{"compound": "Sr2OCl2", "space_group": "Cmmm", "method": "DFT (r2SCAN)", "crystal density [g/cc]": 3.619, "average nearest-neighbour interatomic distance [Å]": 2.706, "a-axis lattice constant [Å]": 5.064, "b-axis lattice constant [Å]": 13.68, "cell length c [Å]": 3.473, "⟨dNN⟩ (Cl site, 12-fold coordination) [Å]": 3.304}
{"compound": "Cd2SnGeO6", "space_group": "R3", "system": "+2.4% (0001) biaxial strain", "method": "MACE-MPA-0 (machine-learned potential)", "strain energy [meV/atom]": 13.70, "mean biaxial stress (tension positive) [GPa]": 7.044}
{"compound": "stishovite (SiO2)", "system": "pressure: 8 GPa", "observed": "SiO2 (P42/mnm) at ambient pressure: optical gap = 8.75 eV (single crystal, 290 K, optical absorption threshold)", "method": "HSE06@PBE", "theoretical minimum direct energy gap [eV]": 7.894}
{"compound": "YScInN3", "space_group": "I4mm", "method": "DFT-LDA", "ΔEf [eV per atom]": -1.47}
{"compound": "InScAl2O6", "space_group": "Imm2", "method": "hybrid DFT (HSE06)", "theoretical minimum direct energy gap [eV]": 4.124}
{"compound": "Mg2GeSiN4", "space_group": "P2_1", "method": "optB88-vdW", "CBM effective mass [m_0]": 0.32}
{"compound": "YSc4N5", "space_group": "I4/m", "system": "-1% (110) biaxial strain", "method": "PET-MAD-S 1.6 (machine-learned potential)", "strain energy [meV/atom]": 3.412, "mean biaxial stress (tension positive) [GPa]": -4.556}
{"compound": "PbMg5S3Se3", "space_group": "Cm", "method": "DFT (r2SCAN)", "remark": "doubtful", "hole effective mass (harmonic mean over directions) [m_0]": 1.174}
{"compound": "Al4ZrC4", "space_group": "P-3m1", "system": "+1% strain applied along the [1-100] axis", "method": "DFT (r2SCAN)", "N(E) within ~0.4 eV of EF [states/eV per atom]": 0.104, "strain energy [meV/atom]": 1.132, "tension-positive uniaxial stress [GPa]": 3.149}
{"compound": "MgZnO2", "space_group": "P4/mmm", "system": "ε_biax = -2.25% in the (100) plane, all other strains zero", "method": "PET-OMat-S (machine-learned potential)", "strain energy [meV/atom]": 12.52, "mean biaxial stress (tension positive) [GPa]": -9.547}
{"compound": "HfTiSi2C4", "space_group": "P3m1", "system": "ε_biax = +3% in the (0001) plane, all other strains zero", "method": "B3LYP", "theoretical energy gap [eV]": 2.43}
{"compound": "NbN", "space_group": "P63mc", "observed": "NbN (Fm-3m): volume = 10.50 Å³/atom (diffraction)", "method": "PET-OMat-S (machine-learned potential)", "atomic volume [Å³/atom]": 13.4}